According to PBE+D3, spinel Si3N4 has an average high-frequency dielectric constant of 5.244. When Si3N4 (P63/m) is measured, the electronic permittivity is 4. According to HSE06@PBE, SnGeSe2 [Pmc21, orthorhombic] (under biaxial strain of +1% in the (001) plane) has a theoretical minimum vertical band gap of 1.401 eV. At the PET-OMat-S (machine-learned potential) level, magnesium iron oxide (MgFeO2) [R-3m, rhombohedral] shows a V/N of 10.1 Å³ per atom. According to PET-MAD-S 1.6 (machine-learned potential), tin silicide (SnSi3) [Fmm2, orthorhombic] has a V/N of 24.8 Å³ per atom. According to PET-MAD-S 1.6 (machine-learned potential), BaHfAsBi [R3m, rhombohedral] (remark: without LO-TO splitting) has a top zone-centre optical mode of 164 1/cm. At the MACE-MPA-0 (machine-learned potential) level, titanium tin selenide (TiSnSe4) [I-4m2, tetragonal] (remark: without LO-TO splitting) shows a top zone-centre optical mode of 206 1/cm. According to PBE+D3(BJ), tungsten sulfide (WS2) [P63/mmc, hexagonal] (under biaxial strain of +1% in the (0001) plane) has a V/N of 17.7 Å³ per atom. Experimentally, unstrained WS2 (P63/mmc) has a volume of 17.68 Å³/atom (diffraction). According to rev-vdW-DF2, PbZnSe2 [P3m1] (remark: doubtful) has an average electron effective mass of 0.41 m₀. At the DFT (PBE) level, aluminum tin vanadium oxide (AlSn2VO8) [I-4, tetragonal] shows a formation enthalpy of -1.97 eV per atom. According to PET-OMAD-S (machine-learned potential), SnGeSi [P3m1, trigonal] (uniaxial [11-20] strain of -1%) has a V/N of 25.3 Å³ per atom. At the WC level, CoPt [Pm-3m] shows a net magnetic moment μ of 1.16 μB/atom. Measurements on CoPt (P4/mmm) find a net moment of 1.2 μB/atom. According to DFT (r2SCAN), TlSe-type TlS (at 4 gigapascals) has a V/N of 24.1 Å³ per atom. When TlS (I4/mcm) at ambient pressure is measured, the volume is 25.76 Å³/atom (diffraction). According to rVV10, Sn4SSeTe2 [Pm, monoclinic] has a theoretical minimum vertical band gap of 0.792 eV. At the DFT (LDA) level, a free-standing 2D crystal of tungsten telluride (WTe2) (in-plane strain: +1.5%, biaxial) shows an ionization energy of 4.86 eV. According to DFT (PBEsol), cesium niobium oxide (CsNbO3) [Amm2, orthorhombic] (remark: doubtful: it relaxed to a cell whose proportions differ from the given one's by over 8%) has a directionally averaged hole effective mass (harmonic mean) of 2.325 m₀. According to PBE+U, intermetallic Eu5NiSn3 [P63/mcm, hexagonal] has a maximum atom-resolved spin moment of 6.750 μ_B. At the DFT (PBE) level, potassium lanthanum niobium oxide (KLaNb2O6) [P4/mmm, tetragonal] shows a formation enthalpy of -2.92 eV per atom. At the DFT (LDA) level, Hf3SnO8 [Amm2] shows a formation enthalpy of -3.46 eV per atom. At the DFT (PBE) level, nickeline (NiAs) (at 10 gigapascals) shows a density of states N(E) averaged over approximately EF ± 0.2 eV of 0.521 states/eV per atom and a mean Fermi velocity ⟨vF⟩ of 5.950 10⁵ m/s. According to PBE0, calcium zinc phosphide (CaZn2P2) [P-3m1, trigonal] (+3% biaxial strain parallel to (10-10), zero out-of-plane strain) has a theoretical bandgap of 2.01 eV. According to DFT (LDA), In4C2Sn [R3m, rhombohedral] has a density of states N(E) averaged over approximately EF ± 0.2 eV of 0.299 states/eV per atom. According to DFT (r2SCAN), CsAgMgSe2 [P-4m2] has a theoretical bandgap of 0.79 eV. According to DFT (PBE), Hf2W2C3 [R-3m] (+1% uniaxial strain along [0001]) has a V/N of 12.9 Å³ per atom. At the DFT (PBEsol) level, Si2CGe [P3m1] (-0.5% biaxial strain in the (0001) plane) shows a V/N of 15.0 Å³ per atom. According to vdW-DF-cx, intermetallic RhAl5 [Amm2, orthorhombic] (uniaxial [010] strain of +3%) has a density of states N(E) averaged over approximately EF ± 0.2 eV of 0.396 states/eV per atom. At the rSCAN level, ZrTi2VSi8 [Pmm2] shows a formation enthalpy of -0.49 eV per atom. At the mBJ level, α-AlAsO4 shows a theoretical minimum vertical band gap of 6.496 eV. According to PET-MAD-S 1.6 (machine-learned potential), Hf2ZrTiN4 [Cm] has a B0 of 222 GPa. According to MACE-MPA-0 (machine-learned potential), LiGeNO [Pca21, orthorhombic] (remark: without LO-TO splitting) has a top zone-centre optical mode of 756 1/cm. At the MS2 level, lead titanium tin oxide (Pb2TiSnO6) [Amm2, orthorhombic] (+6.75% [001]/[010] shear strain) shows an average electron effective mass of 0.40 m₀. At the DFT (PBEsol) level, europium hydride (EuH2) [Pnma, orthorhombic] (under biaxial strain of -1.5% in the (001) plane) shows a V/N of 12.1 Å³ per atom. Experimentally, unstrained EuH2 (Pnma) has a volume of 14.20 Å³/atom (diffraction). According to DFT (PBE), scandium bismuth iron oxide (Sc2BiFeO6) [Cm, monoclinic] (under biaxial strain of -2% in the (001) plane) has a net magnetic moment μ of 0.50 μB/atom.